C2H10MgN8O4 (P21/c): theory against experiment

Volume: measured: 9.19 Å³/atom (173 K, diffraction) | calculated: r²SCAN+rVV10 8.81 Å³/atom